Computed values

At the GGA-PBEsol level, Ba$_2$ZrSnO$_6$ in P4/mmm, tetragonal shows a formation energy from the elements of -2.86 eV atom⁻¹. According to GGA-PBEsol, TiGeSi in Fdd2, orthorhombic (+1% axial strain in the [010] direction) has a density of states within about 0.2 eV of the Fermi energy of 0.373 states/eV per atom, an E$_{strained}$ − E$_{unstrained}$ of 1.712 meV/atom and a stress along the uniaxial loading direction (positive for tension) of 3.549 GPa. According to GGA-PBEsol, intermetallic Pd2ScHg in Fm-3m (at the lattice parameters of Pd2AuHg) has a theoretical E$_{gap}$ of 0.00 eV. At the RPBE level, Fe$_6$TeSe$_5$ in R3, rhombohedral (pressurized to 2 GPa) shows a total magnetic moment per atom of 0.00 μB per atom. At the r²SCAN level, Y$_4$Sc$_2$InGaN$_8$ in Cm, monoclinic (under biaxial strain of -2.4% in the (001) plane) shows a harmonic mean of the directional hole effective masses of 0.650 m_e. At the GFN1-xTB (tight binding) level, GeSi5 in P3m1 shows a G$_H$ of 44.44 GPa, a polycrystalline Young's modulus (Hill) of 113.2 GPa, an elastic stiffness c11 of 149.3 GPa, an elastic stiffness c12 of 53.87 GPa, an elastic stiffness c13 of 46.15 GPa and an elastic stiffness c33 of 156.7 GPa. At the GGA-PBE level, MnFe$_3$ in P4/mmm, tetragonal shows a formation energy from the elements of 0.05 eV atom⁻¹. At the GGA-PBE level, rock-salt BaTe in Fm-3m (-2.4% uniaxial strain along [001]) shows a low-frequency dielectric constant of 13.0. According to PET-OMat-S (machine-learned potential), Ni2MnGa in Fm-3m (-1% biaxial strain in the (001) plane) has an average volume per atom of 12.1 A^3/atom. According to GGA-PBEsol, LuInScAlO$_6$ in R3, rhombohedral has a theoretical E$_{gap}$ of 3.51 eV. According to vdW-DF, CoAgNi in P3m1, trigonal (-2.25% [0001] uniaxial strain, lateral dimensions fixed) (remark: doubtful) has a theoretical E$_{gap}$ of 0.00 eV. According to GGA-PBEsol, BaCdSbF in P4/nmm has an average volume per atom of 25.0 A^3/atom. Measurements on BaCdSbF (P4/nmm) find a volume of 25.53 Å³/atom (200 K, diffraction). At the PBE+U level, BaFeCrF$_7$ in C2/c, monoclinic shows a largest atomic spin magnetic moment of 3.770 Bohr magnetons. At the optB86b-vdW level, Cd$_2$SeTe in R-3m, rhombohedral shows a theoretical E$_{gap}$ of 0.00 eV. According to r²SCAN, InAsO$_4$ in P3$_1$21, trigonal (cell parameters taken from InPO$_4$) has a mean nearest-neighbour distance of 1.754 angstrom and a ⟨d$_{NN}$⟩ (As site, 4-fold coordination) of 1.697 angstrom. At the HSE06@PBE level, MgGeN$_2$ in R-3m, rhombohedral (under biaxial strain of -2% in the (0001) plane) shows a theoretical E$_{gap}$ of 3.80 eV. Measurements on MgGeN2 (Pna21) find a band gap of 4.28 eV (film, optical transmittance). At the PBEsol+U level, CuAlAsCl in R3m, rhombohedral (+2.4% biaxial strain parallel to (0001), zero out-of-plane strain) shows a harmonic mean of the directional hole effective masses of 0.283 m_e, an E$_{strained}$ − E$_{unstrained}$ of 9.688 meV/atom and a direction-averaged in-plane stress σ$_{ip}$ (positive for tension) of 2.958 GPa. At the GGA-PBE level, SrTiO$_3$ in Amm2, orthorhombic shows a lattice parameter a of 3.932 angstrom, a lattice parameter b of 5.592 angstrom, a length of lattice vector c of 5.610 angstrom, a ρ of 4.940 g/cm3 and a mean nearest-neighbour distance of 2.065 angstrom. In the lab, SrTiO3 (isometric, Pm-3m) shows a density of 5.13 g/cm³ (single crystal). At the GGA-PBEsol level, NdTaO$_4$ in P2/c, monoclinic (under biaxial strain of +2% in the (010) plane) (remark: doubtful) shows an E$_{strained}$ − E$_{unstrained}$ of 17.46 meV/atom. At the rigid-ion Morse (force field) level, MgZnO$_2$ in Cm, monoclinic (Cm configuration, 54% heteroatomic pairs) shows a relative energy vs. Pmn21 ordering of 0.509 meV/atom. According to SevenNet-l3i5 (machine-learned potential), TiSiC$_2$ in P3m1, trigonal (P3m1 configuration, 12% heteroatomic pairs) has a formation energy from the elements of -0.18 eV atom⁻¹. At the AM05 level, MnFeNi$_2$ in C2/m, monoclinic (+2% axial strain in the [100] direction) (remark: not the ground state) shows a total magnetic moment per atom of 1.44 μB per atom. At the CHGNet 0.3.0 (machine-learned potential) level, a two-dimensional (2D) nanosheet of GaTe shows an average in-plane Young's modulus of the sheet of 15.73 N/m. At the PET-OMat-S (machine-learned potential) level, Na$_2$NiO$_6$ in R-3, rhombohedral (remark: doubtful: it relaxed to a cell whose proportions differ from the given one's by over 8%) shows an average volume per atom of 11.8 A^3/atom. According to SevenNet-0 (machine-learned potential), SnAl$_5$ in C2/m, monoclinic (remark: doubtful: it relaxed to a cell whose proportions differ from the given one's by over 8%) has a lowest zone-center optical phonon frequency (negative if imaginary) of 33.32 cm⁻¹. According to GGA-PBEsol, RuO2 in P42/mnm has a density of states within about 0.2 eV of the Fermi energy of 0.583 states/eV per atom. At the r²SCAN level, stannite-type Cu$_2$ZnGeTe$_4$ shows a formation energy from the elements of -0.24 eV atom⁻¹. At the PBE+D3(BJ) level, Zr$_4$SSe$_6$Te in Pm, monoclinic shows a density of states within about 0.4 eV of the Fermi energy of 0.368 states/eV per atom. At the DFT-LDA level, Al$_4$PAsSb$_2$ in I-4, tetragonal shows a lowest zone-center optical phonon frequency (negative if imaginary) of 76.97 cm⁻¹. At the GGA-PBEsol level, Sb$_4$TeSe in P-3m1, trigonal (remark: doubtful) shows a density of states within about 0.4 eV of the Fermi energy of 0.441 states/eV per atom. At the BKS (force field) level, SiO$_2$ in C2, monoclinic (under +3.6% shear between [100] and [010]) shows an E$_{strained}$ − E$_{unstrained}$ of 1.029 meV/atom and a τ$_{shear}$ of 0.536 GPa. At the GW (G0W0 from PBE) level, zinc-blende CdS in F-43m shows a theoretical minimum direct band gap of 1.874 eV. Measurements on it find a band gap of 2.42 eV (sphalerite, 298 K).